First-principles data

compound  space group  system  functional  result  experimental value
Ga2AlAs3  P3m1  (11-20) surface, 4.1 Å film  PBE+D4  electron affinity χ 3.46 eV  -
K2PtCl6-type Cl6Rb2Ti(111) surface  -  11.4 Å slab  DFT (PBEsol)  electron affinity χ 4.45 eV  -
FePd intermetallic  #166  neutral Fe antisite on the Pd site (Fe_Pd), 32-atom supercell, Fe-rich conditions  SevenNet-l3i5 (machine-learned potential)  energy of formation 0.14 eV  -
silver antimonide Ag3Sb  #59  (010) biaxial strain, ε_∥ = +1%  DFT (PBE)  a-axis lattice constant 4.950 Å; b lattice parameter 5.967 Å; c 5.440 Å  Ag3Sb (Pmmn): a = 4.85, b = 5.99, c = 5.24 Å (diffraction, on the paper's own axes)